DFT results

Formula, Space group, Method, Isotropic shear modulus [GPa], Isotropic Young's modulus [GPa], Isotropic Poisson's ratio, Elastic constant C11 [GPa], Elastic constant C12 [GPa], Elastic constant C13 [GPa], lab value
rhombohedral Na3Li(SO4)2·6H2O, "R3c, #161", r2SCAN meta-GGA, 16.0, 41.6, 0.297, 57.7, 23.9, 21.5, -
half-Heusler TiCoSb, F-43m, PBE+U, 76.7, 195, 0.273, 260, 84.5, 84.5, Young's modulus = 196 GPa (sound velocities)
berndtite (SnS2), "P-3m1, #164", revPBE+D3, 28.3, 69.8, 0.233, 133, 34.4, 19.5, -
monoclinic Cu2GeS3, Cc, DFT (PBEsol), 36.3, 95.4, 0.315, 148, 60.6, 51.9, -
cubic Mg2Si (magnesium silicide), "Fm-3m, #225", r2SCAN+rVV10, 51.5, 120, 0.162, 129, 23.9, 23.9, "shear modulus = 47.6 GPa (Voigt average from measured stiffnesses), Young's modulus = 110 GPa (resonant ultrasound), Poisson's ratio = 0.18, C11 = 121 GPa, C12 = 22 GPa"
monoclinic LiN3 (lithium nitride), "C2/m, #12", revPBE, 10.4, 27.8, 0.340, 37.0, 20.3, 10.7, -
rhombohedral Bi, "R-3m, #166", vdW-DF2, 9.60, 25.0, 0.302, 52.7, 17.0, 13.9, "shear modulus = 12 GPa (cast), Young's modulus = 32 GPa (in tension), Poisson's ratio = 0.33 (polycrystal, 295 K), C11 = 63.22 GPa (single crystal, ultrasonic pulse echo), C12 = 24.9 GPa (single crystal, 295 K), C13 = 24.5 GPa (single crystal, 300 K)"
rock salt AgCl, -, r2SCAN+D4, 8.55, 24.3, 0.424, 76.4, 41.8, 41.8, "shear modulus = 8.1 GPa (rocksalt), Young's modulus = 20 GPa, Poisson's ratio = 0.41 (cerargyrite), C11 = 60.5 GPa (single crystal), C12 = 36 GPa (single crystal, 298 K)"
calcite-type ZnCO3, -, r2SCAN0, 62.6, 164, 0.308, 284, 123, 86.9, -
antifluorite Be2B, Fm-3m, vdW-DF3-opt2, 114, 272, 0.195, 264, 91.1, 91.1, "shear modulus = 123 GPa (ceramic, ultrasonic velocity)"
cubic Co3Al2Si3O12, "Ia-3d, #230", r2SCAN0, 101, 260, 0.282, 338, 129, 129, -
MnAl2O4 spinel, Fd-3m, rev-vdW-DF2, 76.1, 201, 0.320, 262, 148, 148, "shear modulus = 88.7 GPa (single crystal, Brillouin scattering), C11 = 271.3 GPa (single crystal, Brillouin scattering), C12 = 164.8 GPa (single crystal, Brillouin scattering)"